crystal	space group	system	observed	theory	result
Ti6NbAl5	Cmmm	-	-	WC	V/N 16.2 Å³/atom
CaIrO3-type Al2O3	#63	at p = 3 GPa	Al2O3 (R-3c) at ambient pressure: band gap = 9.0 eV	AM05	calculated direct gap Eg,dir 4.724 eV
OsBi6O12	#148	-	-	r2SCAN+D3(BJ)	lattice parameter a 10.27 Å; c-axis lattice parameter 9.298 Å; D_calc 9.597 g/cc; average nearest-neighbor distance 2.096 Å
Pr4Ni4CuAs8	#38	-	-	PBE	V/N 19.4 Å³/atom
hexagonal WSi2	#180	-	WSi2 (I4/mmm): volume = 13.48 Å³/atom (diffraction)	LDA	V/N 13.1 Å³/atom
AgAl2S4	#111	+0.5% equibiaxial strain in (001)	-	optB88-vdW	density of states within about 0.2 eV of the Fermi energy 0.602 states/eV per atom; E_strained − E_unstrained 0.331 meV/atom; average of the two in-plane principal stresses (tension taken as positive) 0.414 GPa
In3GaTe2Se2	#160	-	-	PET-OMat-S+D3(BJ) (machine-learned potential)	compression modulus 27 GPa
AgAlTe2	Pna21	-	-	TM	electron effective mass 0.14 m₀
Mo2Se3Te	#2	P-1-ordered, unlike-pair fraction 41%	-	optB88-vdW	density of states within about 0.4 eV of the Fermi energy 0.328 states/eV per atom
Ti4Mn3Fe	P4/mmm	-	-	SCAN	density of states within about 0.4 eV of the Fermi energy 1.068 states/eV per atom
BaAl2HfO6	#123	-	-	evGW0@r2SCAN	calculated direct gap Eg,dir 4.416 eV
ZnGa2S4	#164	-	ZnGa2S4 (defect chalcopyrite (uncertain)): density = 3.8 g/cm³	HSE06+D3	D_calc 3.835 g/cc; average nearest-neighbor distance 2.281 Å; lattice parameter a 3.688 Å; c-axis lattice parameter 24.49 Å; avg. 1NN shell distance (Ga site) 2.423 Å